MnGa2S4 (No. 82)
functional: HSE06
theoretical VBM–CBM gap: 3.52 eV
expt.: band gap 3.75 eV (single crystal, along c, spectroscopic ellipsometry)